Relaxed structures from a DFT study of Zn on Mo's site in MoTe2 (P63/mmc)

They can include metastable forms and reference structures, such as a clean host or a free molecule. Learned potentials proposed many of the starting structures, and made any amorphous part.

A periodic cell (Mo37Te76Zn, charge -3, net moment 1 μB), relaxed in r2SCAN+rVV10 with forces of up to 0.12 eV/Å left:
114
Lattice="-12.3977 -9.2029 0 -14.1688 6.1353 0 -7.0844 0 -14.1809" pbc="T T T"
Te -28.22 -2.103 -12.479
Te -10.658 -2.083 -12.467
Te -17.686 -1.959 -12.496
Te -21.225 -1.949 -12.472
Te -12.411 0.985 -12.492
Te -17.614 4.057 -12.463
Te -17.596 -8.238 -12.389
Te -15.978 -5.157 -12.366
Te -26.494 -5.143 -12.416
Te -22.949 -5.128 -12.401
Te -19.461 -4.985 -12.418
Te -14.167 -2.066 -12.413
Te -24.726 -2.046 -12.43
Te -26.564 0.994 -12.437
Te -15.9 1.019 -12.442
Te -8.914 0.964 -12.423
Te -23.015 1.063 -12.428
Te -19.448 1.064 -12.415
Te -21.218 4.123 -12.413
Mo -15.721 -7.279 -10.628
Zn -19.446 -7.108 -10.648
Mo -28.271 -4.11 -10.632
Mo -24.733 -4.086 -10.638
Mo -14.145 -4.118 -10.633
Mo -21.254 -3.905 -10.639
Mo -17.687 -3.871 -10.633
Mo -26.508 -1.057 -10.634
Mo -8.932 -1.142 -10.643
Mo -22.977 -0.971 -10.636
Mo -19.438 -0.995 -10.635
Mo -15.944 -1.007 -10.635
Mo -12.382 -1.015 -10.637
Mo -24.83 2.036 -10.634
Mo -14.126 1.99 -10.636
Mo -10.76 1.981 -10.643
Mo -21.238 2.072 -10.634
Mo -17.632 2.051 -10.634
Mo -19.337 4.99 -10.63
Te -17.578 -8.247 -8.856
Te -15.976 -5.154 -8.896
Te -22.947 -5.131 -8.878
Te -19.458 -4.989 -8.86
Te -14.164 -2.062 -8.856
Te -8.889 0.979 -8.883
Te -19.448 1.064 -8.854
Te -21.224 4.124 -8.858
Te -14.091 4.06 -8.854
Te -12.393 -5.143 -8.83
Te -28.214 -2.102 -8.786
Te -10.654 -2.076 -8.809
Te -24.725 -2.048 -8.841
Te -21.225 -1.953 -8.802
Te -17.686 -1.957 -8.773
Te -15.897 1.019 -8.829
Te -12.402 0.987 -8.785
Te -23.016 1.062 -8.841
Te -17.613 4.053 -8.8
Te -19.479 -7.158 -5.36
Te -15.935 -7.158 -5.353
Te -21.257 -4.085 -5.353
Te -17.707 -4.09 -5.355
Te -8.857 -1.023 -5.358
Te -5.311 -1.024 -5.353
Te -10.623 2.049 -5.358
Te -12.395 -7.155 -5.326
Te -24.795 -4.087 -5.342
Te -14.169 -4.091 -5.341
Te -10.63 -4.092 -5.338
Te -23.029 -1.023 -5.337
Te -19.483 -1.019 -5.342
Te -15.935 -1.021 -5.339
Te -12.399 -1.027 -5.34
Te -21.257 2.043 -5.345
Te -17.712 2.046 -5.34
Te -14.169 2.052 -5.339
Te -15.936 5.114 -5.337
Mo -19.48 -5.108 -3.559
Mo -12.395 1.025 -3.55
Mo -8.856 1.021 -3.56
Mo -5.309 1.022 -3.555
Mo -14.174 -8.181 -3.536
Mo -23.026 -5.111 -3.544
Mo -15.94 -5.113 -3.546
Mo -12.4 -5.107 -3.533
Mo -8.858 -5.115 -3.542
Mo -24.791 -2.049 -3.533
Mo -21.255 -2.042 -3.544
Mo -17.71 -2.047 -3.547
Mo -14.17 -2.048 -3.539
Mo -10.624 -2.045 -3.545
Mo -7.087 -2.046 -3.55
Mo -19.485 1.025 -3.543
Mo -15.94 1.025 -3.541
Mo -17.71 4.092 -3.544
Mo -14.166 4.094 -3.54
Te -21.247 -4.093 -1.752
Te -8.851 -1.018 -1.754
Te -5.316 -1.02 -1.753
Te -10.621 2.044 -1.754
Te -7.084 2.048 -1.763
Te -15.943 -7.157 -1.741
Te -12.398 -7.158 -1.733
Te -24.792 -4.091 -1.732
Te -17.711 -4.093 -1.749
Te -14.172 -4.091 -1.734
Te -10.625 -4.088 -1.735
Te -7.088 -4.089 -1.745
Te -23.023 -1.023 -1.732
Te -19.479 -1.021 -1.749
Te -15.942 -1.021 -1.745
Te -12.395 -1.018 -1.749
Te -17.711 2.048 -1.746
Te -14.164 2.046 -1.743
Te -15.94 5.114 -1.733

A periodic cell (Mo17Te36Zn, charge +2, net moment 2 μB), relaxed in HSE06:
54
Lattice="10.6266 0 0 5.3133 9.2029 0 0 0 14.1809" pbc="T T T"
Te 5.343 0.959 1.59
Te 12.368 7.19 1.595
Te 8.944 7.192 1.663
Te 1.896 0.915 1.825
Te 3.499 4.048 1.808
Te 7.095 4.089 1.781
Te 10.619 4.238 1.812
Te 5.33 7.131 1.777
Te 8.799 0.964 1.978
Mo 3.776 1.938 3.533
Mo 6.838 2.016 3.535
Zn 10.78 2.146 3.539
Mo 5.301 5.083 3.535
Mo 8.804 5.284 3.536
Mo 12.441 5.339 3.537
Mo 14.041 7.945 3.536
Mo 7.215 8.014 3.533
Mo 10.699 8.21 3.535
Te 8.794 0.965 5.095
Te 1.892 0.917 5.238
Te 3.499 4.045 5.262
Te 7.095 4.087 5.289
Te 10.619 4.242 5.265
Te 5.332 7.13 5.294
Te 8.943 7.193 5.407
Te 5.339 0.958 5.479
Te 12.37 7.191 5.476
Te 3.542 2.035 8.856
Te 7.091 2.036 8.855
Te 10.627 2.033 8.851
Te 5.313 5.098 8.85
Te 8.852 5.101 8.855
Te 12.401 5.099 8.855
Te 7.082 8.166 8.854
Te 10.631 8.173 8.866
Te 14.177 8.172 8.852
Mo 1.772 1.016 10.623
Mo 5.322 1.024 10.625
Mo 8.867 1.018 10.623
Mo 3.55 4.083 10.623
Mo 7.087 4.085 10.624
Mo 10.631 4.079 10.622
Mo 5.319 7.145 10.622
Mo 8.859 7.149 10.623
Mo 12.413 7.15 10.622
Te 3.541 2.034 12.392
Te 7.093 2.037 12.394
Te 10.627 2.033 12.394
Te 5.313 5.099 12.396
Te 8.853 5.1 12.392
Te 12.401 5.098 12.39
Te 7.083 8.165 12.39
Te 10.633 8.168 12.38
Te 14.176 8.171 12.392

A periodic cell (Mo17Te36Zn, charge +1, net moment 1 μB), relaxed in HSE06 with forces of up to 0.26 eV/Å left:
54
Lattice="10.6266 0 0 5.3133 9.2029 0 0 0 14.1809" pbc="T T T"
Te 1.861 0.821 1.746
Te 5.313 0.98 1.666
Te 10.499 4.28 1.735
Te 8.898 7.179 1.657
Te 12.355 7.19 1.673
Te 7.057 4.089 1.752
Te 5.301 7.127 1.756
Te 3.474 4.057 1.859
Te 8.97 1.089 2.117
Mo 3.653 1.886 3.544
Mo 6.887 2.07 3.545
Zn 11.481 2.547 3.534
Mo 5.335 5.118 3.544
Mo 8.696 5.303 3.545
Mo 12.309 5.289 3.543
Mo 7.173 7.952 3.54
Mo 14.093 7.995 3.545
Mo 10.633 8.195 3.544
Te 8.969 1.089 4.974
Te 3.473 4.055 5.229
Te 1.86 0.821 5.337
Te 7.058 4.09 5.337
Te 10.499 4.272 5.346
Te 5.303 7.127 5.331
Te 5.311 0.978 5.421
Te 8.895 7.182 5.43
Te 12.354 7.186 5.415
Te 3.525 2.036 8.859
Te 7.074 2.034 8.861
Te 10.61 2.036 8.86
Te 5.289 5.099 8.86
Te 8.833 5.103 8.864
Te 12.382 5.102 8.857
Te 7.063 8.166 8.865
Te 10.614 8.175 8.87
Te 14.156 8.177 8.859
Mo 1.759 1.018 10.631
Mo 5.303 1.025 10.632
Mo 8.848 1.02 10.631
Mo 3.525 4.082 10.631
Mo 7.067 4.083 10.631
Mo 10.615 4.086 10.63
Mo 5.297 7.148 10.631
Mo 8.842 7.152 10.63
Mo 12.393 7.15 10.63
Te 3.525 2.036 12.404
Te 7.075 2.035 12.403
Te 10.61 2.036 12.402
Te 5.289 5.098 12.402
Te 8.833 5.101 12.396
Te 12.382 5.103 12.403
Te 7.064 8.165 12.397
Te 10.615 8.171 12.392
Te 14.155 8.176 12.401

A periodic cell (Mo17Te36Zn), relaxed in HSE06:
54
Lattice="10.6266 0 0 5.3133 9.2029 0 0 0 14.1809" pbc="T T T"
Te 1.849 0.832 1.744
Te 5.29 0.979 1.676
Te 10.502 4.267 1.734
Te 8.885 7.179 1.658
Te 12.346 7.175 1.69
Te 7.069 4.083 1.759
Te 5.3 7.136 1.755
Te 3.505 4.074 1.85
Te 8.966 1.083 2.118
Mo 3.638 1.923 3.544
Mo 6.885 2.054 3.544
Zn 11.52 2.571 3.536
Mo 5.356 5.132 3.544
Mo 8.706 5.308 3.546
Mo 12.332 5.254 3.542
Mo 7.173 7.949 3.541
Mo 14.091 8 3.545
Mo 10.606 8.183 3.543
Te 8.964 1.081 4.973
Te 3.504 4.073 5.236
Te 1.848 0.833 5.339
Te 7.069 4.083 5.329
Te 5.302 7.136 5.332
Te 5.29 0.977 5.411
Te 10.503 4.261 5.35
Te 8.883 7.182 5.428
Te 12.345 7.171 5.397
Te 3.524 2.037 8.858
Te 7.073 2.034 8.861
Te 10.611 2.037 8.859
Te 5.29 5.099 8.857
Te 8.833 5.102 8.863
Te 12.382 5.101 8.855
Te 7.062 8.166 8.863
Te 10.61 8.174 8.868
Te 14.155 8.176 8.859
Mo 1.759 1.017 10.631
Mo 5.301 1.024 10.632
Mo 8.848 1.02 10.631
Mo 3.525 4.082 10.631
Mo 7.067 4.082 10.631
Mo 10.615 4.087 10.631
Mo 5.298 7.147 10.631
Mo 12.391 7.149 10.629
Mo 8.839 7.151 10.631
Te 3.523 2.037 12.406
Te 7.074 2.034 12.403
Te 10.611 2.036 12.403
Te 5.291 5.098 12.405
Te 8.832 5.101 12.399
Te 12.382 5.102 12.405
Te 7.063 8.166 12.399
Te 10.613 8.169 12.393
Te 14.153 8.175 12.401

A periodic cell (Mo17Te36Zn), relaxed in HSE06 with forces of up to 0.12 eV/Å left:
54
Lattice="10.6266 0 0 5.3133 9.2029 0 0 0 14.1809" pbc="T T T"
Te 1.845 0.849 1.733
Te 5.299 0.975 1.65
Te 10.512 4.254 1.731
Te 8.895 7.187 1.676
Te 12.348 7.179 1.66
Te 3.482 4.059 1.847
Te 7.07 4.088 1.774
Te 5.306 7.135 1.767
Te 8.941 1.068 2.115
Mo 3.659 1.893 3.542
Mo 6.863 2.035 3.542
Zn 11.495 2.556 3.541
Mo 5.326 5.117 3.542
Mo 8.771 5.297 3.544
Mo 12.321 5.288 3.543
Mo 7.19 8.018 3.541
Mo 14.061 7.988 3.543
Mo 10.634 8.194 3.542
Te 8.94 1.07 4.97
Te 3.482 4.059 5.238
Te 7.07 4.087 5.311
Te 5.306 7.134 5.317
Te 1.846 0.848 5.35
Te 5.299 0.974 5.433
Te 10.513 4.252 5.353
Te 8.894 7.189 5.409
Te 12.348 7.179 5.425
Te 3.525 2.038 8.859
Te 7.072 2.034 8.86
Te 10.61 2.036 8.859
Te 5.293 5.101 8.856
Te 8.834 5.103 8.863
Te 12.383 5.101 8.857
Te 7.064 8.167 8.863
Te 10.611 8.173 8.87
Te 14.155 8.176 8.859
Mo 1.759 1.017 10.632
Mo 5.301 1.023 10.633
Mo 8.846 1.018 10.632
Mo 3.528 4.083 10.632
Mo 7.067 4.082 10.632
Mo 10.615 4.086 10.632
Mo 5.297 7.148 10.632
Mo 8.839 7.15 10.632
Mo 12.391 7.149 10.631
Te 3.524 2.038 12.407
Te 7.074 2.034 12.405
Te 10.61 2.036 12.405
Te 5.293 5.1 12.408
Te 8.834 5.101 12.4
Te 12.383 5.102 12.405
Te 7.065 8.167 12.4
Te 10.612 8.17 12.394
Te 14.154 8.175 12.403

A periodic cell (Mo17Te36Zn, charge -1, net moment 3 μB), relaxed in HSE06 with forces of up to 0.23 eV/Å left:
54
Lattice="10.6266 0 0 5.3133 9.2029 0 0 0 14.1809" pbc="T T T"
Te 1.861 0.875 1.724
Te 5.335 0.989 1.679
Te 10.548 4.255 1.721
Te 8.897 7.191 1.701
Te 12.387 7.205 1.695
Te 3.487 4.058 1.845
Te 7.085 4.079 1.793
Te 5.308 7.141 1.783
Te 8.913 1.058 1.949
Mo 3.652 1.905 3.543
Zn 11.39 2.495 3.526
Mo 5.311 5.103 3.545
Mo 8.791 5.277 3.543
Mo 12.347 5.277 3.541
Mo 7.162 8.06 3.543
Mo 10.659 8.206 3.545
Mo 6.94 2.012 3.551
Mo 14.102 8.068 3.552
Te 8.886 1.04 5.179
Te 3.484 4.056 5.241
Te 1.847 0.883 5.349
Te 7.086 4.084 5.299
Te 5.312 7.138 5.311
Te 5.325 0.986 5.414
Te 10.546 4.237 5.353
Te 8.895 7.189 5.386
Te 12.379 7.192 5.397
Te 3.54 2.044 8.86
Te 7.087 2.044 8.86
Te 10.627 2.046 8.865
Te 5.306 5.109 8.863
Te 8.851 5.111 8.861
Te 12.396 5.111 8.858
Te 7.08 8.176 8.861
Te 10.625 8.182 8.87
Te 14.17 8.184 8.858
Mo 1.778 1.022 10.635
Mo 5.317 1.034 10.637
Mo 8.858 1.026 10.634
Mo 3.539 4.09 10.635
Mo 7.086 4.09 10.634
Mo 10.629 4.1 10.636
Mo 5.313 7.161 10.635
Mo 8.852 7.157 10.634
Mo 12.408 7.158 10.633
Te 3.539 2.044 12.412
Te 7.089 2.043 12.411
Te 10.626 2.045 12.405
Te 5.307 5.108 12.407
Te 8.849 5.11 12.408
Te 12.397 5.112 12.41
Te 7.081 8.175 12.408
Te 10.627 8.178 12.399
Te 14.169 8.183 12.409

A periodic cell (Mo17Te36Zn, charge -2, net moment 2 μB), relaxed in HSE06:
54
Lattice="10.6266 0 0 5.3133 9.2029 0 0 0 14.1809" pbc="T T T"
Te 1.849 0.882 1.725
Te 5.314 0.988 1.691
Te 10.549 4.238 1.718
Te 8.889 7.182 1.684
Te 12.364 7.186 1.7
Te 3.504 4.069 1.838
Te 7.091 4.077 1.801
Te 5.305 7.156 1.795
Te 8.922 1.057 1.942
Mo 3.642 1.935 3.544
Mo 6.949 1.99 3.545
Zn 11.454 2.533 3.535
Mo 5.319 5.111 3.545
Mo 8.807 5.28 3.544
Mo 12.352 5.253 3.543
Mo 7.195 8.046 3.544
Mo 14.067 8.083 3.548
Mo 10.623 8.192 3.545
Te 8.913 1.051 5.159
Te 3.503 4.069 5.25
Te 7.091 4.078 5.287
Te 5.307 7.154 5.296
Te 1.844 0.886 5.356
Te 5.313 0.986 5.399
Te 10.548 4.231 5.367
Te 8.889 7.181 5.405
Te 12.362 7.182 5.391
Te 3.539 2.044 8.857
Te 7.085 2.042 8.858
Te 10.626 2.046 8.865
Te 5.307 5.109 8.861
Te 8.849 5.11 8.859
Te 12.395 5.11 8.855
Te 7.077 8.176 8.858
Te 10.622 8.181 8.87
Te 14.168 8.184 8.856
Mo 1.78 1.02 10.635
Mo 5.315 1.034 10.637
Mo 8.856 1.024 10.635
Mo 3.538 4.088 10.635
Mo 7.086 4.088 10.635
Mo 10.628 4.102 10.636
Mo 5.312 7.161 10.635
Mo 8.848 7.155 10.635
Mo 12.407 7.156 10.633
Te 3.538 2.043 12.416
Te 7.088 2.041 12.415
Te 10.626 2.045 12.406
Te 5.307 5.108 12.409
Te 8.848 5.109 12.412
Te 12.396 5.111 12.414
Te 7.079 8.176 12.412
Te 10.625 8.176 12.4
Te 14.167 8.182 12.412

A periodic cell (Mo17Te36Zn, charge -3, net moment 1 μB), relaxed in HSE06 with forces of up to 0.14 eV/Å left:
54
Lattice="10.6266 0 0 5.3133 9.2029 0 0 0 14.1809" pbc="T T T"
Te 5.341 0.976 1.66
Te 8.911 7.192 1.703
Te 12.391 7.199 1.674
Te 1.857 0.949 1.798
Te 8.826 0.98 1.794
Te 7.128 4.073 1.826
Te 10.628 4.21 1.762
Te 5.339 7.149 1.814
Te 3.489 4.035 1.869
Mo 6.929 1.945 3.542
Zn 10.7 2.124 3.533
Mo 8.874 5.277 3.548
Mo 12.364 5.313 3.549
Mo 14.062 8.059 3.548
Mo 3.722 1.884 3.56
Mo 5.322 5.095 3.55
Mo 7.217 8.07 3.559
Mo 10.674 8.211 3.551
Te 3.491 4.043 5.239
Te 1.874 0.942 5.33
Te 8.855 0.993 5.264
Te 7.131 4.069 5.266
Te 10.633 4.199 5.33
Te 5.332 7.146 5.294
Te 5.361 0.975 5.443
Te 8.918 7.182 5.403
Te 12.394 7.198 5.424
Te 3.539 2.042 8.856
Te 7.089 2.041 8.857
Te 10.626 2.046 8.88
Te 5.309 5.109 8.877
Te 8.852 5.111 8.856
Te 12.394 5.109 8.854
Te 7.08 8.178 8.853
Te 10.623 8.181 8.886
Te 14.17 8.187 8.852
Mo 1.792 1.01 10.64
Mo 5.317 1.045 10.645
Mo 8.843 1.016 10.643
Mo 3.528 4.082 10.641
Mo 7.099 4.082 10.641
Mo 10.628 4.118 10.643
Mo 5.314 7.175 10.642
Mo 8.837 7.151 10.641
Mo 12.419 7.151 10.639
Te 3.536 2.041 12.429
Te 7.091 2.041 12.432
Te 10.627 2.045 12.404
Te 5.309 5.108 12.406
Te 8.85 5.112 12.427
Te 12.397 5.111 12.427
Te 7.081 8.179 12.429
Te 10.625 8.175 12.398
Te 14.168 8.184 12.428

A periodic cell (Mo17Te36Zn, charge -4), relaxed in HSE06:
54
Lattice="10.6266 0 0 5.3133 9.2029 0 0 0 14.1809" pbc="T T T"
Te 5.34 0.989 1.689
Te 12.402 7.189 1.701
Te 1.84 0.963 1.814
Te 8.803 0.967 1.806
Te 7.114 4.091 1.799
Te 10.633 4.196 1.763
Te 5.347 7.14 1.8
Te 8.901 7.179 1.761
Te 3.512 4.05 1.857
Mo 6.945 2.014 3.541
Zn 10.67 2.119 3.536
Mo 8.868 5.216 3.549
Mo 12.379 5.283 3.549
Mo 3.705 1.921 3.564
Mo 5.337 5.104 3.554
Mo 14.111 8.038 3.55
Mo 7.177 8.094 3.563
Mo 10.679 8.203 3.553
Te 1.868 0.951 5.332
Te 8.836 0.978 5.252
Te 3.509 4.059 5.255
Te 7.118 4.085 5.293
Te 10.637 4.178 5.325
Te 5.341 7.137 5.316
Te 8.909 7.169 5.349
Te 5.363 0.988 5.416
Te 12.404 7.186 5.402
Te 3.539 2.043 8.848
Te 12.394 5.108 8.847
Te 7.082 8.176 8.843
Te 14.169 8.186 8.847
Te 7.09 2.041 8.851
Te 10.626 2.047 8.881
Te 5.311 5.111 8.873
Te 8.853 5.112 8.85
Te 10.625 8.181 8.885
Mo 1.798 1.006 10.636
Mo 8.837 1.014 10.641
Mo 5.316 1.051 10.642
Mo 3.525 4.082 10.639
Mo 7.102 4.081 10.639
Mo 10.627 4.125 10.643
Mo 8.834 7.148 10.639
Mo 12.422 7.143 10.637
Mo 5.316 7.179 10.64
Te 3.535 2.041 12.431
Te 7.09 2.041 12.436
Te 10.629 2.045 12.399
Te 5.311 5.11 12.405
Te 8.849 5.114 12.431
Te 12.399 5.11 12.431
Te 7.084 8.18 12.431
Te 10.627 8.176 12.394
Te 14.168 8.184 12.428

A periodic cell (Mo17Te36Zn, net moment 2 μB), relaxed in HSE06 with forces of up to 0.14 eV/Å left:
54
Lattice="10.6266 0 0 5.3133 9.2029 0 0 0 14.1809" pbc="T T T"
Te 5.317 0.979 1.645
Te 1.843 0.859 1.73
Te 10.523 4.245 1.721
Te 8.9 7.187 1.717
Te 12.361 7.19 1.657
Te 7.058 4.093 1.768
Te 5.303 7.121 1.767
Te 3.465 4.048 1.863
Te 8.938 1.076 2.129
Mo 3.663 1.869 3.543
Mo 6.853 2.059 3.545
Zn 11.495 2.555 3.537
Mo 5.314 5.105 3.544
Mo 8.771 5.253 3.544
Mo 12.309 5.298 3.544
Mo 7.143 8.049 3.543
Mo 14.073 7.977 3.545
Mo 10.68 8.221 3.544
Te 8.936 1.078 4.962
Te 3.465 4.047 5.225
Te 7.059 4.093 5.321
Te 5.304 7.12 5.321
Te 1.84 0.859 5.353
Te 5.314 0.977 5.443
Te 10.525 4.24 5.364
Te 8.899 7.186 5.37
Te 12.36 7.187 5.431
Te 3.525 2.036 8.858
Te 7.074 2.036 8.859
Te 10.61 2.036 8.858
Te 5.29 5.1 8.857
Te 8.834 5.103 8.86
Te 12.381 5.102 8.856
Te 7.065 8.166 8.86
Te 10.611 8.174 8.869
Te 14.156 8.177 8.858
Mo 1.759 1.015 10.63
Mo 5.302 1.024 10.632
Mo 8.847 1.019 10.631
Mo 3.525 4.082 10.631
Mo 7.068 4.084 10.63
Mo 10.613 4.087 10.63
Mo 5.298 7.148 10.63
Mo 8.839 7.15 10.63
Mo 12.392 7.15 10.629
Te 3.523 2.036 12.405
Te 7.075 2.036 12.403
Te 10.61 2.036 12.402
Te 5.291 5.099 12.404
Te 8.833 5.102 12.4
Te 12.382 5.103 12.403
Te 7.066 8.165 12.4
Te 10.613 8.17 12.392
Te 14.155 8.175 12.401

A periodic cell (Mo17Te36Zn, net moment 4 μB), relaxed in HSE06 with forces of up to 0.25 eV/Å left:
54
Lattice="10.6266 0 0 5.3133 9.2029 0 0 0 14.1809" pbc="T T T"
Te 5.321 0.983 1.665
Te 10.54 4.253 1.748
Te 8.902 7.199 1.681
Te 12.372 7.197 1.68
Te 1.85 0.875 1.753
Te 3.488 4.058 1.838
Te 7.071 4.075 1.788
Te 5.298 7.133 1.776
Te 8.867 1.03 1.936
Mo 3.652 1.908 3.541
Mo 6.909 2.01 3.545
Zn 11.379 2.49 3.534
Mo 5.307 5.101 3.543
Mo 8.77 5.287 3.541
Mo 12.349 5.281 3.541
Mo 7.154 8.037 3.542
Mo 14.089 8.04 3.546
Mo 10.651 8.204 3.542
Te 8.857 1.024 5.163
Te 3.486 4.057 5.245
Te 1.845 0.878 5.326
Te 7.073 4.077 5.297
Te 10.538 4.242 5.327
Te 5.3 7.131 5.312
Te 5.316 0.98 5.421
Te 8.902 7.196 5.402
Te 12.369 7.191 5.406
Te 3.526 2.037 8.86
Te 7.074 2.037 8.859
Te 10.612 2.037 8.861
Te 5.294 5.101 8.859
Te 8.837 5.102 8.863
Te 12.384 5.102 8.859
Te 7.066 8.17 8.863
Te 10.615 8.176 8.868
Te 14.157 8.176 8.857
Mo 1.761 1.018 10.633
Mo 5.305 1.026 10.634
Mo 8.847 1.019 10.632
Mo 3.529 4.084 10.632
Mo 7.071 4.084 10.633
Mo 10.616 4.087 10.632
Mo 5.3 7.151 10.631
Mo 8.843 7.152 10.631
Mo 12.395 7.152 10.63
Te 3.526 2.037 12.405
Te 7.075 2.037 12.407
Te 10.611 2.037 12.403
Te 5.294 5.101 12.405
Te 8.837 5.102 12.401
Te 12.384 5.103 12.404
Te 7.066 8.169 12.4
Te 10.616 8.172 12.395
Te 14.157 8.175 12.404

A periodic cell (Mo17Te36Zn), relaxed in HSE06:
54
Lattice="10.6266 0 0 5.3133 9.2029 0 0 0 14.1809" pbc="T T T"
Te 5.298 0.974 1.648
Te 1.848 0.855 1.739
Te 10.524 4.257 1.728
Te 8.9 7.19 1.674
Te 12.347 7.181 1.658
Te 3.486 4.062 1.84
Te 7.076 4.089 1.779
Te 5.308 7.136 1.772
Te 8.928 1.06 2.103
Mo 3.66 1.909 3.542
Mo 6.859 2.027 3.542
Zn 11.397 2.507 3.54
Mo 5.319 5.111 3.542
Mo 8.78 5.302 3.544
Mo 12.335 5.283 3.542
Mo 7.196 8.015 3.541
Mo 14.05 7.99 3.543
Mo 10.639 8.198 3.542
Te 8.925 1.062 4.982
Te 3.485 4.061 5.244
Te 1.848 0.854 5.344
Te 7.076 4.088 5.306
Te 5.309 7.136 5.312
Te 5.297 0.973 5.436
Te 10.525 4.255 5.356
Te 8.899 7.191 5.41
Te 12.348 7.18 5.427
Te 3.527 2.038 8.86
Te 7.075 2.035 8.861
Te 10.612 2.038 8.859
Te 5.295 5.101 8.856
Te 8.835 5.104 8.863
Te 12.385 5.103 8.857
Te 7.065 8.167 8.863
Te 10.611 8.174 8.871
Te 14.158 8.177 8.859
Mo 1.761 1.017 10.632
Mo 5.303 1.024 10.633
Mo 8.849 1.02 10.632
Mo 3.53 4.085 10.632
Mo 7.069 4.084 10.632
Mo 10.616 4.088 10.632
Mo 5.3 7.148 10.632
Mo 8.84 7.15 10.632
Mo 12.393 7.15 10.631
Te 3.526 2.038 12.406
Te 7.076 2.035 12.405
Te 10.612 2.037 12.404
Te 5.295 5.101 12.408
Te 8.835 5.102 12.402
Te 12.385 5.103 12.404
Te 7.066 8.167 12.401
Te 10.614 8.17 12.393
Te 14.157 8.176 12.403

A periodic cell (Mo17Te36Zn, charge -1, net moment 1 μB), relaxed in HSE06 with forces of up to 0.15 eV/Å left:
54
Lattice="10.6266 0 0 5.3133 9.2029 0 0 0 14.1809" pbc="T T T"
Te 1.842 0.871 1.733
Te 5.319 0.985 1.657
Te 10.536 4.24 1.722
Te 8.905 7.192 1.712
Te 12.363 7.192 1.669
Te 7.079 4.098 1.772
Te 5.318 7.134 1.765
Te 3.497 4.067 1.87
Te 8.974 1.085 2.131
Mo 3.664 1.883 3.545
Mo 6.882 2.053 3.544
Zn 11.609 2.622 3.544
Mo 5.349 5.128 3.545
Mo 8.791 5.256 3.545
Mo 12.314 5.297 3.545
Mo 7.165 8.042 3.545
Mo 14.088 7.994 3.545
Mo 10.671 8.223 3.545
Te 8.972 1.088 4.958
Te 3.496 4.067 5.219
Te 7.08 4.097 5.317
Te 5.318 7.133 5.326
Te 1.841 0.87 5.354
Te 5.319 0.984 5.431
Te 10.538 4.239 5.369
Te 8.906 7.191 5.378
Te 12.364 7.192 5.421
Te 3.541 2.047 8.86
Te 7.089 2.045 8.864
Te 10.627 2.047 8.863
Te 5.308 5.109 8.859
Te 8.851 5.113 8.863
Te 12.398 5.111 8.857
Te 7.081 8.177 8.862
Te 10.627 8.183 8.87
Te 14.173 8.186 8.862
Mo 1.777 1.025 10.635
Mo 5.318 1.033 10.637
Mo 8.864 1.029 10.635
Mo 3.543 4.093 10.635
Mo 7.085 4.095 10.635
Mo 10.63 4.099 10.635
Mo 5.316 7.158 10.635
Mo 8.856 7.16 10.635
Mo 12.408 7.159 10.633
Te 3.54 2.046 12.412
Te 7.091 2.045 12.408
Te 10.628 2.046 12.407
Te 5.308 5.109 12.411
Te 8.85 5.112 12.408
Te 12.399 5.112 12.411
Te 7.082 8.177 12.407
Te 10.629 8.179 12.4
Te 14.172 8.185 12.406

A periodic cell (Mo17Te36Zn, charge +1, net moment 3 μB), relaxed in HSE06 with forces of up to 0.11 eV/Å left:
54
Lattice="10.6266 0 0 5.3133 9.2029 0 0 0 14.1809" pbc="T T T"
Te 5.318 0.977 1.629
Te 12.361 7.189 1.643
Te 8.917 7.201 1.702
Te 1.852 0.861 1.755
Te 7.053 4.097 1.764
Te 10.527 4.251 1.752
Te 5.304 7.117 1.76
Te 3.477 4.051 1.855
Te 8.908 1.06 2.139
Mo 3.677 1.876 3.542
Mo 6.82 2.065 3.543
Zn 11.499 2.554 3.539
Mo 5.313 5.106 3.543
Mo 8.758 5.265 3.543
Mo 12.326 5.306 3.543
Mo 14.071 7.947 3.544
Mo 7.14 8.03 3.542
Mo 10.685 8.225 3.543
Te 8.905 1.062 4.948
Te 3.477 4.05 5.231
Te 1.85 0.861 5.327
Te 7.054 4.096 5.321
Te 10.527 4.247 5.333
Te 5.305 7.115 5.327
Te 8.917 7.2 5.383
Te 12.36 7.187 5.444
Te 5.316 0.975 5.455
Te 3.523 2.037 8.862
Te 7.074 2.036 8.862
Te 10.607 2.034 8.86
Te 5.291 5.099 8.858
Te 8.833 5.102 8.865
Te 12.382 5.101 8.86
Te 7.064 8.167 8.864
Te 10.613 8.175 8.87
Te 14.156 8.176 8.859
Mo 1.755 1.018 10.632
Mo 5.303 1.025 10.633
Mo 8.847 1.019 10.632
Mo 3.528 4.083 10.632
Mo 7.067 4.084 10.632
Mo 10.614 4.082 10.631
Mo 5.298 7.147 10.63
Mo 8.842 7.152 10.631
Mo 12.393 7.151 10.63
Te 3.522 2.036 12.403
Te 7.075 2.036 12.404
Te 10.607 2.034 12.403
Te 5.291 5.099 12.405
Te 8.834 5.101 12.398
Te 12.381 5.101 12.401
Te 7.064 8.166 12.398
Te 10.614 8.171 12.392
Te 14.155 8.175 12.4
